crystal; symmetry; system; experiment; theory; volume [Å³/atom]
Hf2ZrSiO8; Pmm2; -; -; GGA-PBE; 10.9
anatase TiO2; I41/amd; -; volume = 11.36 Å³/atom (diffraction); WC; 11.4
HfNbCr2Mo4; P4/mmm; -; -; PET-OMat-S (machine-learned potential); 15.5
hexagonal WN; P-6m2; -; volume = 10.23 Å³/atom (diffraction); GGA-PBEsol; 10.1
ordered Ta0.5Nb0.5N; P-6; -1.5% uniaxial strain along [0001]; -; GGA-PBE; 11.4
GaAl3As3P; R3m; -; -; PET-MAD-S 1.6+D3(BJ) (machine-learned potential); 21.9
ordered Hg0.5Cd0.5Te; P63mc; -; -; Stillinger-Weber (force field); 33.8
PtNi2Al3; Fmm2; +1.2% uniaxial strain along [100]; -; GGA-PBEsol; 13.4